- IrSbS (Pca2₁), element: Sb: r2SCAN, harmonic frequency of the lowest-lying optic mode at the Brillouin-zone centre (r²SCAN, imaginary taken as negative) 109 cm⁻¹, highest Γ-point phonon frequency without LO-TO splitting (r2SCAN) 364 cm⁻¹, minimum r2SCAN phonon frequency at cell-doubling zone-boundary points (negative if imaginary) 69 cm⁻¹, largest imaginary phonon frequency (r2SCAN, given as negative, 0 if none) 0 cm⁻¹, phonon cutoff frequency from r2SCAN 364 cm⁻¹, average phonon frequency (r2SCAN) 213 cm⁻¹
- SrTl₃ (Pm3̄m), wavelength: 532, thickness: 10: PBEsol, from the optical spectrum conduction-electron plasma energy 7.21 eV
- Ba₂HfS₄ (I4/mmm): DFT (r2SCAN) m*_DOS,e 0.93 m0, electron effective mass in the lightest direction 0.20 m0, energy separation to the next conduction band at the CBM 1.01 eV, DOS effective mass md* for holes 2.23 m0, minimum eigenvalue of the hole effective-mass tensor 0.57 m0, mh* along the heaviest direction 1.76 m0
- perovskite NaSbO3 (Pnma): DFT (r2SCAN) static relative permittivity εs entering the polaron model 12.2
- TiMoTc₂ (Fm3̄m): DFT (r2SCAN) volume per atom 14.8 Å^3/atom
- ScTeCl (Pmmn): hybrid DFT (HSE06) calculated direct gap Eg^dir 1.37 eV
- RbSeO₂F (Cm): DFT (r2SCAN) magnetic moment 0.00 μB per atom
- Ta₂Pd₂GaAl (P4̄m2): hybrid DFT (HSE06) formation energy per atom -0.35 eV atom⁻¹
- α-Li₃BN₂: r2SCAN, of the electrons alone birefringence Δn 0.060, real part of the refractive index 1.911
- demicheleite-(I) (BiSI): r2SCAN+D4, averaged at 300 K mean hole effective mass mh* 1.36 m0
- K₂BaSnTe₄ (I4̄2m): DD-r2SCANH with spin-orbit coupling DD-r²SCANH Eg(min. direct) − Eg(fundamental) 0.03 eV
- TlGaTe₂ (I4/mcm): r2SCAN+rVV10 minimum optical phonon frequency at q = 0 22 cm⁻¹, maximum phonon frequency ω_max at Γ (with NAC) 227 cm⁻¹, average polar-mode frequency ⟨ω⟩ 29 cm⁻¹
- PbSn(OH)₄ (C2), gap: HSE06, wavelength: 589, thickness: 500: an independent-particle absorption spectrum (r2SCAN+rVV10, shifted to HSE06's gap) V-number 19.9
- LiPdBi (I4mm): r2SCAN+rVV10 magnetic moment 0.00 μB per atom
- KTlTe₃ (Cc), gap: own, wavelength: 2000, thickness: 500: r2SCAN+rVV10 with independent particles and r2SCAN+rVV10's gap ion-clamped dielectric constant within the independent-particle approximation (IPA) 13.76
- NaMo₂S₄ (C2/m), wavelength: 633, thickness: 10: DFT (PBEsol) mean absorption cross section per unit volume of a small sphere in water at wavelengths from 400 to 700 nm 5.4 μm² per μm³, mean absorption cross section per unit volume of a small sphere in water at wavelengths from 700 to 1350 nm 3.5 μm² per μm³, imaginary part of the interband dielectric function averaged over 800–2500 nm 5.2
- costibite (CoSbS): DFT (PBE) density 6.83 g cm⁻³, energy relative to competing phases 12 meV atom⁻¹, E_coh 3.94 eV atom⁻¹, total DOS at the Fermi energy 0.15 per eV per atom [expt.: density = 6.89 g/cm³ (costibite, calculated from X-ray cell)]
- CdBeGeSe₄ (I4̄): r2SCAN+rVV10 magnetic moment 0.00 μB per atom
- NaGeP (R3m): DFT (r2SCAN) formation energy per atom -0.36 eV atom⁻¹
- WIrPt (Pnma): DFT (r2SCAN) density 21.09 g cm⁻³, E_coh 7.13 eV atom⁻¹, total DOS at the Fermi energy 0.597 per eV per atom
- LiCuTe₂ (Pmm2): r2SCAN+rVV10, from the optical spectrum conduction-electron plasma energy 5.06 eV
- double perovskite La₂MgTiO₆: DFT (r2SCAN) static k value 32.0 [expt.: static permittivity = 27 (polycrystal, microwave parallel-plate resonator)]
- NaLaS2 (R-3m): DFT (r2SCAN) high-frequency dielectric constant 4.75, lowest optical phonon frequency 111 cm⁻¹, maximum phonon frequency ω_max at Γ (with NAC) 303 cm⁻¹, frequency ω for in-phase motion of sodium and its periodic copies 139 cm⁻¹
- Ta₂N₃ (P4̄m2): r2SCAN, harmonic frequency of the lowest-lying optic mode at the Brillouin-zone centre (r²SCAN, imaginary taken as negative) 132 cm⁻¹, highest Γ-point phonon frequency without LO-TO splitting (r2SCAN) 789 cm⁻¹, minimum r2SCAN phonon frequency at cell-doubling zone-boundary points (negative if imaginary) 82 cm⁻¹, largest imaginary phonon frequency (r2SCAN, given as negative, 0 if none) 0 cm⁻¹, phonon cutoff frequency from r2SCAN 819 cm⁻¹, average phonon frequency (r2SCAN) 417 cm⁻¹